Q: What does r²SCAN+U give for Na12Co4NbO4(CO3)4(PO4)3 (P1)?
A: The bulk modulus is 67 GPa.

Task: estimate the DFT (r2SCAN) result for C4GaZr6 (Cmcm).
Answer: elastic shear modulus 122 GPa and Young's modulus E 297 GPa

Task: estimate the DFT (r2SCAN) result for a (01-12) slab of Co6GeMn5 (P-3m1).
Answer: surface energy γ 2.49 J/m^2

Q: What does r²SCAN+rVV10 give for Ti5Sb3 (Pnma)?
A: The heat of formation is -0.58 eV per atom.

Task: estimate the hybrid DFT (HSE06) result for Ba4Ti3O10 (Fmm2).
Answer: theoretical Eg (direct) 4.12 eV and theoretical band gap with SOC 3.87 eV

Q: What does hybrid DFT (HSE06) give for IrO6SrTe (P312)?
A: The theoretical Eg (direct) is 1.79 eV and the theoretical band gap with SOC is 1.69 eV.

Task: estimate the r²SCAN+rVV10 result for CuGe3Pr2 (Fmmm).
Answer: volumetric mass density 7.25 g/cm3, formation energy with respect to competing phases -19 meV per atom and electronic density of states at the Fermi level N(EF) 0.27 per eV per atom

Task: estimate the r²SCAN+rVV10 result for a V_{Ag}^{0} center in Ag2Cs2SnTe4 (C222) (Ag-rich regime).
Answer: E_f 0.46 eV

Q: What does the study of doping limits (r²SCAN, against HSE06's band edges) give for NdBiAl2O6 (Imm2)?
A: The n-type doping limit below the CBM is 1.54 eV.

Task: estimate the DFT (r2SCAN) result for As23Ir8N (Pm) (ISPIN = 1).
Answer: heat of formation -0.39 eV per atom

Task: estimate the DFT (r2SCAN) result for Co2GeMn (P4/mmm).
Answer: volumetric mass density 8.79 g/cm3, formation energy with respect to competing phases 72 meV per atom, cohesive energy 4.34 eV per atom and electronic density of states at the Fermi level N(EF) 0.32 per eV per atom

Task: estimate the DFT (r2SCAN) result for a B_{i} center in Ir3NiSi2 (P-4m2) (remark: sensitive to the k-mesh).
Answer: interstitial boron binding energy 0.17 eV

Task: estimate the hybrid DFT (HSE06) result for ilmenite-type CaO3Sn.
Answer: theoretical Eg (direct) 5.13 eV, theoretical band gap with SOC 4.85 eV, volumetric mass density 5.14 g/cm3 and formation energy with respect to competing phases -10 meV per atom
As measured, it has a band gap of 4.4 eV (powder, optical absorption). As measured, CaO3Sn (perovskite type, Pnma) has a density of 5.572 g/cm³ (X-ray cell volume).

Task: estimate the r²SCAN0 result for Ca23Hf4MnO32 (Cmmm).
Answer: volumetric mass density 4.30 g/cm3 and formation energy with respect to competing phases 19 meV per atom

Task: estimate the DFT (r2SCAN) result for Ba3In2O6 (I4/mmm).
Answer: bulk modulus 100 GPa

Task: estimate the DFT (r2SCAN) result for a (10-12) slab of Ca2MgO3 (P-3m1).
Answer: surface energy γ 0.76 J/m^2